Simulation summary

In the lab, unstrained CaF2 (fluorite, Fm-3m) shows a highest zone-centre phonon of 320 cm⁻¹ (Raman spectroscopy). At the GGA-PBE level, cubic calcium fluoride (+1% uniaxial deformation along [001]) (remark: without LO-TO splitting) shows a top zone-centre optical mode of 308 1/cm.